r2SCAN run on Ta₂NbVC₃ [Cm] finished: formation energy = -0.71 eV per atom
rVV10 run on Zr₃Se₂ [I4/mmm] finished: volume = 22.5 Å³ per atom
rev-vdW-DF2 run on Ga2SnGeSb2Te8 [Pm] finished: volume = 30.0 Å³ per atom
LDA run on HgZn5S5Se [P3m1] finished: elastic Debye temperature = 293.9 K
r2SCAN run on IrPt2Ge4 [C2/m] finished: lattice constant a = 12.19 Å, lattice constant b = 3.474 Å, lattice constant c = 6.256 Å, density = 12.20 g/cm³, mean distance to the nearest neighbour = 2.500 Å, β of the conventional cell = 116.1 °
HSE06+D3 run on C₃H₃BrN₂O₃ [P2₁/m], P = 6 GPa finished: calculated smallest direct gap = 3.803 eV
PBEsol run on TaPdAg [I4mm] (remark: doubtful: the cell is unstable against strain in DFT) finished: elastic constant C11 = 206.2 GPa, elastic constant C12 = 236.2 GPa, elastic constant C13 = 156.2 GPa, elastic constant C33 = 308.4 GPa, elastic constant C44 = 91.10 GPa
HSE06 run on MgHg₄Zn₃Te₈ [P3m1] finished: calculated band gap = 0.83 eV
vdW-DF-C09 run on Y₂Ni₄AlSi₃ [P-4m2], +0.8% (001) biaxial strain (remark: doubtful) finished: density of states within about 0.2 eV of the Fermi level = 0.537 states/eV per atom
PBEsol run on Pt₂ZnIn₂ [P-3m1], P = 8 GPa finished: bulk modulus = 178 GPa
vdW-DF2 run on lanthanum diarsenide [Cmmm] finished: density of states within about 0.2 eV of the Fermi level = 0.347 states/eV per atom
r2SCAN run on Pd₂Cu₁₃ [P-1], +3% (001) biaxial strain, out-of-plane dimension fixed finished: density of states within about 0.4 eV of the Fermi level = 0.318 states/eV per atom, energy relative to the unstrained cell = 22.21 meV/atom, mean in-plane stress, positive in tension = 9.137 GPa
r2SCAN run on YCu₂GeP [I4mm] finished: density of states within about 0.2 eV of the Fermi level = 0.426 states/eV per atom
r2SCAN run on Sn5S2Se2Te [R3m], +0.8% biaxial strain in the (10-10) plane finished: energy relative to the unstrained cell = 0.557 meV/atom, mean in-plane stress, positive in tension = 0.411 GPa
HSE06+D3(BJ) run on C₁₄H₄F₆N₄ [P-1] finished: bulk modulus = 10 GPa
PBEsol run on NaBa₂O₆Br [Fm-3m] finished: Poisson's ratio (Hill average) = 0.258, longitudinal speed of sound in a polycrystal = 5.250 km/s, transverse speed of sound in a polycrystal = 2.999 km/s, elastic Debye temperature = 416.2 K
r2SCAN run on BaSrLaBiO₆ [Cm], same cell size and shape as BaSrLaTaO₆ finished: onset of strong absorption (10 per μm) = 3.519 eV, reflectance at 589 nm = 13.71 %, refractive index at 589 nm = 2.176, extinction coefficient at 589 nm = 0.000, refractive index at 193 nm = 2.961, extinction coefficient at 193 nm = 0.503
r2SCAN run on anosovite-type tritantalum pentanitride, uniaxial [100] strain of -1.5% finished: longest distance from N to its first shell of neighbours = 2.268 Å, mean transverse strain = 0.542 %
DD-PBE0 run on PtN₂O₂ [R-3m], uniaxial [1-100] strain of +2.4% finished: onset of strong absorption (10 per μm) = 3.857 eV, reflectance at 589 nm = 14.71 %, refractive index at 589 nm = 2.244, extinction coefficient at 589 nm = 0.000, refractive index at 193 nm = 1.764, extinction coefficient at 193 nm = 1.542
HSE06 run on LiHfRhGe [F-43m] finished: electron effective mass = 0.57 electron masses
HSE06 run on BaAu₂P₄ [Fddd] finished: volume = 23.3 Å³ per atom; vs observed: volume 22.54 Å³/atom (293 K, diffraction)
LDA run on Sb₄S₂Se₃Te [Pm] (remark: doubtful: the gap is so narrow that the bands may be inverted) finished: hole mass (harmonic mean over directions) = 0.521 m_e
PET-MAD-S 1.6 (machine-learned potential) run on HgZn₃S₃Te [R3m], -1.6% (0001) biaxial strain finished: volume = 22.5 Å³ per atom
PBEsol run on ZrNbCN [Pmma], +1% (001) biaxial strain, out-of-plane dimension fixed finished: density of states within about 0.2 eV of the Fermi level = 0.249 states/eV per atom, energy relative to the unstrained cell = 4.867 meV/atom, mean in-plane stress, positive in tension = 6.929 GPa